Computed values

LaThPt4Si4 (space group Cmmm) by r2SCAN+SOC → average volume per atom 18.1 Å³/atom
Al2VTi3N2 (space group P3m1) by r2SCAN → average volume per atom 12.7 Å³/atom
In5P2As2Sb (space group Cm) by HSE06 → average volume per atom 28.5 Å³/atom
Al4InAs3Sb2 (space group Imm2) by r2SCAN → average volume per atom 26.5 Å³/atom
ordered Nb3Mo0.25W0.75 (space group I4/mmm) by PBEsol → average volume per atom 16.9 Å³/atom
NaCaClBr2 (space group Cmcm) by HSE06 → average volume per atom 28.5 Å³/atom
AlGa3As2Sb2 (space group Cm) by PBEsol → average volume per atom 25.7 Å³/atom
TmSeO3Cl (space group Pnma) by PET-OMat-S (machine-learned potential) → average volume per atom 18.5 Å³/atom
Ir2Co4Ni (space group Imm2) by r2SCAN → average volume per atom 12.1 Å³/atom
AgRhSr2N (space group P4/mmm) by r2SCAN+SOC → average volume per atom 22.2 Å³/atom
ZrInSn2 (space group P4/mmm) by PBEsol → average volume per atom 22.9 Å³/atom
Sb3AsS6 (space group Pmc2_1) by rVV10 → average volume per atom 24.8 Å³/atom
NbMo2TiC4 (space group C2/m) by r2SCAN → average volume per atom 10.5 Å³/atom
ordered CdS0.2Te0.8 (space group Imm2) by r2SCAN → average volume per atom 33.0 Å³/atom
SnNb4Ca4Ge3 (space group Amm2) by r2SCAN → average volume per atom 22.7 Å³/atom
AlCuNiNb (space group I-4m2) by BEEF-vdW → average volume per atom 13.9 Å³/atom
Sn2W2Te5S3 (space group P1) by rVV10 → average volume per atom 27.9 Å³/atom
K2SiAs2 (space group Ibam) by vdW-DF3-opt1 → average volume per atom 28.6 Å³/atom
AlAg (space group Pm-3m) by EAM (force field) → average volume per atom 17.9 Å³/atom; vs experiment: AlAg (R-3m): volume 17.18 Å³/atom (diffraction)
Bi3Mn2 (space group R-3c) by MACE-MPA-0 (machine-learned potential) → average volume per atom 25.2 Å³/atom
RhAsS (space group P2_13) by r2SCAN+D3(BJ)-ATM → average volume per atom 16.2 Å³/atom
ScLu5Se4S4 (space group P1) by MACE-MPA-0 (machine-learned potential) → average volume per atom 23.7 Å³/atom
RuFe2CrNb2 (space group C2/m) by PET-OMat-S (machine-learned potential) → average volume per atom 13.9 Å³/atom
Ni4Nb3TaSi4 (space group Pm) by SevenNet-l3i5 (machine-learned potential) → average volume per atom 13.6 Å³/atom
Au4Cu2Pd (space group P4/mmm) by r2SCAN → average volume per atom 16.4 Å³/atom
Mn7Zr6 (space group R-3m) by r2SCAN → average volume per atom 15.6 Å³/atom
Hf4Sb2AsP (space group P-3m1) by PET-OMAD-S (machine-learned potential) → average volume per atom 20.6 Å³/atom
PtNi3Ta4Si4 (space group P-43m) by PET-OMat-S (machine-learned potential) → average volume per atom 15.8 Å³/atom
inverse Heusler Mn2CoGe (space group F-43m) by PBEsol (remark: doubtful) → average volume per atom 11.3 Å³/atom
PdRb2H2 (space group I4/mmm) by r2SCAN+rVV10+SOC → average volume per atom 22.8 Å³/atom
Sc2AlSi2 (space group P4/mbm) by PBEsol → average volume per atom 17.0 Å³/atom
GaCd2AgSe4 (space group Cm) by SevenNet-0 (machine-learned potential) → average volume per atom 28.0 Å³/atom